DFT results

Crystal & Space group & System & Theory & Result & lab value \\
\hline
LiPt5Cu3 & P-3m1 & - & r²SCAN & shear modulus μ 79 GPa; Young modulus 211 GPa & - \\
BeAl₂SiAs₄ & Pc, no. 7 & (010) face & the study of adsorption in HSE06+D4 (starting from r2SCAN's structures) & HSE06+D4 adsorption energy of hydrogen 0.48 eV & - \\
Rb₂La₅In₂Te₆ & P3̄m1, no. 164 & - & r2SCAN+rVV10 & ρ_calc 5.67 g/cm³; cohesive energy 4.45 eV/atom; density of states at the Fermi level 0.142 per eV per atom & - \\
HfTaB₄ & Cmcm, no. 63 & - & r²SCAN & net spin moment 0.0 Bohr magnetons per atom & - \\
Bi₂VO₅ & I4mm, no. 107 & - & r²SCAN & calculated bandgap 1.1 eV & - \\
TiV₄O₁₂ & P2₁3, no. 198 & - & r2SCAN+U & bulk modulus B 62 GPa & - \\
BaCeO₂(O₂) & P4₂/mmc, no. 131 & - & r²SCAN & net spin moment 0.0 Bohr magnetons per atom & - \\
cobalt(II) sulfide & F4̄3m, no. 216 & - & r2SCAN+rVV10 & cell volume per atom 17 Å³/atom & CoS (P63/mmc): volume 12.66 Å³/atom (diffraction) \\
Ca₃DyS₄ & Pmmm, no. 47 & - & r²SCAN & cell volume per atom 22 Å³/atom & - \\
CaBAsO5 & P21/c & (10-2) surface & r²SCAN & ionization potential (IP) 7.1 eV & - \\
Zr6CO2 & P-31m & - & r²SCAN & bulk modulus B 166 GPa & - \\
Pt₂CuSi₂ & P3̄m1, no. 164 & - & r²SCAN & net spin moment 0.0 Bohr magnetons per atom & - \\
Ga2Si2O7 & C2/m & - & HSE & calculated bandgap 5.7 eV & - \\
ordered Na₁.₅Li₁.₅Sb & P3̄m1, no. 164 & interstitial hydrogen (Hᵢ) & the study of a defect (r2SCAN+rVV10, against HSE06's band edges) & defect formation energy at mid-gap under the most favorable growth conditions 0.91 eV & - \\
MgTi₃O₆ & R3, no. 146 & no spin & r²SCAN & calculated bandgap 0.0 eV & - \\
Ge2MoO6 & Pbcn & - & r2SCAN+U & E_form -1.9 eV/atom & - \\